Crystal; Symmetry; Case; Functional; Remark; Result; measured
rock-salt CaS; Fm-3m; -; r2SCAN+rVV10; -; mean atomic volume 23 A^3/atom; volume = 23.03 Å³/atom (diffraction)
Sr2YSbO6; P21/c, monoclinic; -; r2SCAN; -; "volumetric mass density 5.69 g/cm3; E_hull (compound itself excluded from the hull) -72 meV atom⁻¹; cohesive energy 5.67 eV/atom"; -
L12-ordered CrPt3; -; -; r2SCAN; -; "volumetric mass density 17.85 g/cm3; cohesive energy 5.47 eV/atom; electronic density of states at the Fermi level N(EF) 1.25 per eV per atom"; -
GdZnSn2; P4/nmm; -; r2SCAN; -; "site magnetic moment (max.) 7.16 μ_B; μ_0M_s 0.00 T; magnitude of the spin polarisation P at the Fermi energy 0.00 %; energy gain of the FM state over the most stable alternative spin configuration -10 meV per magnetic atom"; -
CuInSnSe4; I-4, tetragonal; silver interstitial defect; the study of a defect (r2SCAN, against HSE06's band edges); -; "mid-gap defect formation energy in the most favourable chemical-potential limit 0.15 eV; ΔEf of the interstitial (EF at mid-gap, μ of the pure element) 0.00 eV"; -
K2FeF5; C2/m; -; r2SCAN+U; -; bulk modulus B 40 GPa; -
sodium tetrafluoroantimonate; P21/c, monoclinic; -; r2SCAN+rVV10; -; mean atomic volume 15 A^3/atom; volume = 15.89 Å³/atom (diffraction)
Zr3MoC4; Pm-3m; -; r2SCAN; -; mean atomic volume 12 A^3/atom; -
AgMg2InTe4; I-42m, tetragonal; neutral tellurium-site vacancy, tellurium chemical potential at its upper limit; r2SCAN+rVV10; -; energy of formation 2.8 eV; -
SmCuIn; P-62m; -; r2SCAN; -; "modulus of elasticity in shear 32 GPa; E 85 GPa"; -
GST-415; Immm, orthorhombic; -; r2SCAN+rVV10; -; net magnetic moment μ 0.0 μB per atom; -
cubic zirconium tungstate; P213, cubic; pH: 7; a Pourbaix diagram (r2SCAN, with tabulated energies of ions and oxides); -; "Pourbaix decomposition energy at pH 7 and 1.23 V 0.10 eV/atom; proportion of atoms other than O and H forming aqueous or gaseous species at 1.23 V and pH 7 67 %; V(O-containing solid products)/V(parent) at pH 7, E = 1.23 V 0.2"; -
Ca7Sb3O2; I4/mmm; (110) surface; r2SCAN; -; surface energy σ 0.6 J m-2; -
La2Pd4Zn5(012); Fmmm, orthorhombic; -; RPBE; perhaps lowered by a distortion; surface energy σ 0.8 J m-2; -
Y3FeGe3(20-1); C2/m, monoclinic; -; r2SCAN; -; "Ead of H using r²SCAN -0.52 eV; Ead of N using r²SCAN -0.70 eV; E_ads(H) − E_ads(N) (r2SCAN) 0.18 eV"; -
V2O2(OH)3; Cm, monoclinic; -; r2SCAN+D4; -; mean atomic volume 8 A^3/atom; -
Bi3Ga5O12; Ia-3d, cubic; -; r2SCAN; -; net magnetic moment μ 0.0 μB per atom; -
rutile (titania); -; (110) surface plane; r2SCAN+rVV10; -; surface energy σ 1.0 J m-2; TiO2 (rutile, P42/mnm): mean surface energy = 2.2 J/m² (anhydrous surface)
Au2TlBi2; C2/m; -; r2SCAN+rVV10; -; heat of formation 0.0 eV/atom; -
lithium tantalate(001); Pnma, orthorhombic; -; r2SCAN; -; surface energy σ 1.0 J m-2; -
TaPt(201); P4/mmm, tetragonal; -; r2SCAN; -; surface energy σ 2.7 J m-2; -
MnTi2O4; I41/a, tetragonal; -; r2SCAN+U+rVV10; -; "volumetric mass density 4.41 g/cm3; E_hull (compound itself excluded from the hull) -3 meV atom⁻¹"; MnTi2O4 (spinel, Fd-3m): density = 4.37 g/cm³ (pycnometry)
LiSb2Te4; R-3m, rhombohedral; -; r2SCAN+D4, from the Fermi surface; -; mean plasma frequency 2.99 eV; -
Pr2CuGa7; P4mm; -; r2SCAN; -; heat of formation -0.5 eV/atom; -